Simulation summary

DFT-HSE06 predicts that In2Sn3S7 in P21/m has a calculated largest eigenvalue gap in the neighborhood of the Fermi level of 1.020 eV and a calculated E_gap (HOMO-LUMO) of 1.020 eV.
DFT (LDA) predicts that WMo3Se8 in P-6m2 has a calculated largest eigenvalue gap in the neighborhood of the Fermi level of 0.855 eV and a calculated E_gap (HOMO-LUMO) of 0.855 eV.
DFT-HSE06 gives a Zn substitutional on Ga (Zn_Ga) (site 3 of 4) in ordered In0.2Ga0.8P0.8As0.2 in Cm (substituted fraction x = 1/12) a calculated largest eigenvalue gap in the neighborhood of the Fermi level of 2.036 eV and a calculated E_gap (HOMO-LUMO) of 0.000 eV.
DFT-HSE06 gives a Se substitutional on Te (Se_Te) in Ag2SnSTe2 in Cm (substituted fraction x = 1/12) a calculated largest eigenvalue gap in the neighborhood of the Fermi level of 0.524 eV and a calculated E_gap (HOMO-LUMO) of 0.524 eV.
r2SCAN+rVV10 gives a Hg substitutional on Cd (Hg_Cd) (site 5 of 5) in Cd5Zn2S7 in P1 (substituted fraction x = 1/10) a calculated largest eigenvalue gap in the neighborhood of the Fermi level of 1.553 eV and a calculated E_gap (HOMO-LUMO) of 1.553 eV.
DFT (LDA) gives a neutral Sb-on-As antisite (site 3 of 3) in Al6As5Sb in R3 (48-atom cell) a calculated largest eigenvalue gap in the neighborhood of the Fermi level of 1.153 eV and a calculated E_gap (HOMO-LUMO) of 1.153 eV.
DFT-HSE06 predicts that Bi substituting for V in LuVO4 in C2/c (1 in 4) has a calculated largest eigenvalue gap in the neighborhood of the Fermi level of 3.518 eV and a calculated E_gap (HOMO-LUMO) of 3.518 eV. As measured, undoped LuVO4 (I41/amd) has a band gap of 3.79 eV (normal-incidence reflectance maximum).
MS-B86bl predicts that a neutral Mg vacancy (site 2 of 2) in Mg3Y2Si3N8 in Pm (32-atom cell) (remark: doubtful: the moment doesn't fit the electron count, so bands are partly filled on this k-mesh) has a calculated largest eigenvalue gap in the neighborhood of the Fermi level of 0.994 eV and a calculated E_gap (HOMO-LUMO) of 0.000 eV.
DFT-r2SCAN gives SrLaAgSTe2 in Cmcm a calculated largest eigenvalue gap in the neighborhood of the Fermi level of 1.350 eV and a calculated E_gap (HOMO-LUMO) of 1.350 eV.
DFT-HSE06 predicts that a Se substitutional on B (Se_B) in low-pressure Mg3BN3 (12.5% Se doping) (remark: doubtful) has a calculated largest eigenvalue gap in the neighborhood of the Fermi level of 1.473 eV.
B3LYP gives a neutral Y vacancy (site 3 of 3) in Y6ScAlN8 in R-3m (48-atom cell) (remark: doubtful: the moment doesn't fit the electron count, so bands are partly filled on this k-mesh) a calculated largest eigenvalue gap in the neighborhood of the Fermi level of 0.303 eV, a calculated E_gap (HOMO-LUMO) of 0.000 eV, a M_tot per cell of 2 Bohr magnetons and a maximum atom-resolved spin moment of 0.570 Bohr magnetons.
BEEF-vdW predicts that a neutral Te vacancy defect (Vac_Te) (site 1 of 4) in MgCd6Se3Te4 in R3m (supercell of 42 atoms) has a calculated largest eigenvalue gap in the neighborhood of the Fermi level of 0.548 eV and a calculated E_gap (HOMO-LUMO) of 0.548 eV.